{"formula": "cubic CdSe", "sg": "F-43m", "expt.": "CdSe (P63mc): Poisson's ratio 0.38 (polycrystal, 295 K, from pulse-echo speeds of sound), longitudinal speed of sound 3.68 km/s (polycrystal, 295 K, ultrasonic pulse-echo), transverse speed of sound 1.59 km/s, Debye temperature 181 K", "xc": "PBEsol", "elastic stiffness coefficient c44 [GPa]": 22.47, "Poisson's ratio (Hill)": 0.367, "polycrystalline longitudinal elastic wave velocity vl [km s⁻¹]": 3.598, "polycrystalline transverse sound velocity [km s⁻¹]": 1.650, "θD from elastic constants [K]": 181.7}
{"formula": "CdPb₄Te₅", "sg": "I4/mmm", "xc": "MACE-MPA-0 (machine-learned potential)", "elastic stiffness coefficient c44 [GPa]": 12.35, "Poisson's ratio (Hill)": 0.284}
{"formula": "Na2H4InO4Cl", "sg": "P4/nmm", "xc": "MACE-MPA-0+D3(BJ) (machine-learned potential)", "elastic stiffness coefficient c44 [GPa]": 17.47, "Poisson's ratio (Hill)": 0.336, "polycrystalline longitudinal elastic wave velocity vl [km s⁻¹]": 3.997, "polycrystalline transverse sound velocity [km s⁻¹]": 1.987, "θD from elastic constants [K]": 279.0}
{"formula": "Sc₄Ni₃In", "sg": "R-3m", "xc": "PET-OMat-S (machine-learned potential)", "elastic stiffness coefficient c44 [GPa]": 28.24, "Poisson's ratio (Hill)": 0.350, "polycrystalline longitudinal elastic wave velocity vl [km s⁻¹]": 4.938, "polycrystalline transverse sound velocity [km s⁻¹]": 2.374, "θD from elastic constants [K]": 305.9}
{"formula": "Ca₂MgS₃", "sg": "P-3m1", "xc": "MACE-MPA-0 (machine-learned potential)", "elastic stiffness coefficient c44 [GPa]": 43.60, "Poisson's ratio (Hill)": 0.236, "polycrystalline longitudinal elastic wave velocity vl [km s⁻¹]": 6.629, "polycrystalline transverse sound velocity [km s⁻¹]": 3.895, "θD from elastic constants [K]": 462.6}
{"formula": "Sc₃Hf₂N₄", "sg": "R-3m", "xc": "PET-OMAD-S (machine-learned potential)", "elastic stiffness coefficient c44 [GPa]": 53.04, "Poisson's ratio (Hill)": 0.275, "polycrystalline longitudinal elastic wave velocity vl [km s⁻¹]": 5.955, "polycrystalline transverse sound velocity [km s⁻¹]": 3.315, "θD from elastic constants [K]": 472.5}
{"formula": "Hg₃BeS₄", "sg": "R3m", "xc": "PET-OMAD-S (machine-learned potential)", "elastic stiffness coefficient c44 [GPa]": 18.59, "Poisson's ratio (Hill)": 0.371, "polycrystalline longitudinal elastic wave velocity vl [km s⁻¹]": 3.500, "polycrystalline transverse sound velocity [km s⁻¹]": 1.585, "θD from elastic constants [K]": 189.2}
{"formula": "Ti₂FePtCo₂Al₂", "sg": "P-4m2", "xc": "SevenNet-l3i5 (machine-learned potential)", "elastic stiffness coefficient c44 [GPa]": 75.15, "Poisson's ratio (Hill)": 0.371, "polycrystalline longitudinal elastic wave velocity vl [km s⁻¹]": 5.541, "polycrystalline transverse sound velocity [km s⁻¹]": 2.512, "θD from elastic constants [K]": 357.7}
{"formula": "Sn₃CoNi₁₂", "sg": "P4/mmm", "xc": "SevenNet-0 (machine-learned potential)", "elastic stiffness coefficient c44 [GPa]": 70.45, "Poisson's ratio (Hill)": 0.369, "polycrystalline longitudinal elastic wave velocity vl [km s⁻¹]": 5.226, "polycrystalline transverse sound velocity [km s⁻¹]": 2.384, "θD from elastic constants [K]": 345.5}
{"formula": "Ba₄Pd₄Li₃CdZn₄", "sg": "R3m", "xc": "PET-OMat-S (machine-learned potential)", "elastic stiffness coefficient c44 [GPa]": 8.62, "Poisson's ratio (Hill)": 0.344, "polycrystalline longitudinal elastic wave velocity vl [km s⁻¹]": 3.033, "polycrystalline transverse sound velocity [km s⁻¹]": 1.480, "θD from elastic constants [K]": 167.6}
{"formula": "Y₄SeS₂", "sg": "R-3m", "xc": "MACE-MPA-0 (machine-learned potential)", "elastic stiffness coefficient c44 [GPa]": 41.59, "Poisson's ratio (Hill)": 0.267, "polycrystalline longitudinal elastic wave velocity vl [km s⁻¹]": 4.950, "polycrystalline transverse sound velocity [km s⁻¹]": 2.791, "θD from elastic constants [K]": 319.1}
{"formula": "TlSb₂", "sg": "P6/mmm", "xc": "MACE-MPA-0 (machine-learned potential)", "elastic stiffness coefficient c44 [GPa]": 11.89, "Poisson's ratio (Hill)": 0.408, "polycrystalline longitudinal elastic wave velocity vl [km s⁻¹]": 2.578, "polycrystalline transverse sound velocity [km s⁻¹]": 1.015, "θD from elastic constants [K]": 110.5}
{"formula": "CeFe3B2", "sg": "P6/mmm", "xc": "PET-OMat-S (machine-learned potential)", "elastic stiffness coefficient c44 [GPa]": 105.1, "Poisson's ratio (Hill)": 0.283, "polycrystalline longitudinal elastic wave velocity vl [km s⁻¹]": 6.343, "polycrystalline transverse sound velocity [km s⁻¹]": 3.488, "θD from elastic constants [K]": 519.9}
{"formula": "SiTe₃", "sg": "P4/mmm", "xc": "r²SCAN", "elastic stiffness coefficient c44 [GPa]": 5.88, "Poisson's ratio (Hill)": 0.346}
{"formula": "In₆Te₂Se₃S", "sg": "P3m1", "xc": "rev-vdW-DF2", "elastic stiffness coefficient c44 [GPa]": 10.31, "Poisson's ratio (Hill)": 0.261}
{"formula": "Ta3TiC2Ge2", "sg": "P3m1", "xc": "PET-OMat-S (machine-learned potential)", "elastic stiffness coefficient c44 [GPa]": 149.9, "Poisson's ratio (Hill)": 0.265, "polycrystalline longitudinal elastic wave velocity vl [km s⁻¹]": 5.435, "polycrystalline transverse sound velocity [km s⁻¹]": 3.074, "θD from elastic constants [K]": 422.0}
{"formula": "Hg₃Mg₃SSe₅", "sg": "P3m1", "xc": "PBEsol", "elastic stiffness coefficient c44 [GPa]": 12.47, "Poisson's ratio (Hill)": 0.372, "polycrystalline longitudinal elastic wave velocity vl [km s⁻¹]": 3.496, "polycrystalline transverse sound velocity [km s⁻¹]": 1.578, "θD from elastic constants [K]": 176.6}
{"formula": "MnNi5Al4", "sg": "P4/mmm", "xc": "MACE-MPA-0 (machine-learned potential)", "elastic stiffness coefficient c44 [GPa]": 114.3, "Poisson's ratio (Hill)": 0.327}
{"formula": "CrNi2AuN", "sg": "P4/mmm", "xc": "PET-OMat-S (machine-learned potential)", "remark": "not the ground state", "elastic stiffness coefficient c44 [GPa]": 67.49, "Poisson's ratio (Hill)": 0.309, "polycrystalline longitudinal elastic wave velocity vl [km s⁻¹]": 4.978, "polycrystalline transverse sound velocity [km s⁻¹]": 2.617, "θD from elastic constants [K]": 384.3}
{"formula": "Ta₂MnPd₉", "sg": "P4/mmm", "xc": "PET-OMat-S (machine-learned potential)", "elastic stiffness coefficient c44 [GPa]": 95.28, "Poisson's ratio (Hill)": 0.306, "polycrystalline longitudinal elastic wave velocity vl [km s⁻¹]": 4.774, "polycrystalline transverse sound velocity [km s⁻¹]": 2.526, "θD from elastic constants [K]": 337.2}
{"formula": "Zn₃Hg₃Se₅Te", "sg": "P3m1", "xc": "SG4", "elastic stiffness coefficient c44 [GPa]": 16.09, "Poisson's ratio (Hill)": 0.352, "polycrystalline longitudinal elastic wave velocity vl [km s⁻¹]": 3.323, "polycrystalline transverse sound velocity [km s⁻¹]": 1.587, "θD from elastic constants [K]": 178.3}
{"formula": "HgCd₃Se₂Te₂", "sg": "R3m", "xc": "MACE-MPA-0 (machine-learned potential)", "elastic stiffness coefficient c44 [GPa]": 11.00, "Poisson's ratio (Hill)": 0.338, "polycrystalline longitudinal elastic wave velocity vl [km s⁻¹]": 3.024, "polycrystalline transverse sound velocity [km s⁻¹]": 1.495, "θD from elastic constants [K]": 154.9}
{"formula": "InCo₂AsP", "sg": "Fmm2", "xc": "MACE-MPA-0 (machine-learned potential)", "remark": "doubtful: it relaxed to a cell whose proportions differ from the given one's by over 8%", "elastic stiffness coefficient c44 [GPa]": 10.15, "Poisson's ratio (Hill)": 0.425, "polycrystalline longitudinal elastic wave velocity vl [km s⁻¹]": 3.717, "polycrystalline transverse sound velocity [km s⁻¹]": 1.343, "θD from elastic constants [K]": 182.7}
{"formula": "Hg₃ZnSe₂Te₂", "sg": "R3m", "case": "lattice fixed to that of Cd₃ZnSe₂Te₂", "xc": "PBEsol", "elastic stiffness coefficient c44 [GPa]": 13.60, "Poisson's ratio (Hill)": 0.366, "polycrystalline longitudinal elastic wave velocity vl [km s⁻¹]": 3.100, "polycrystalline transverse sound velocity [km s⁻¹]": 1.426, "θD from elastic constants [K]": 154.6}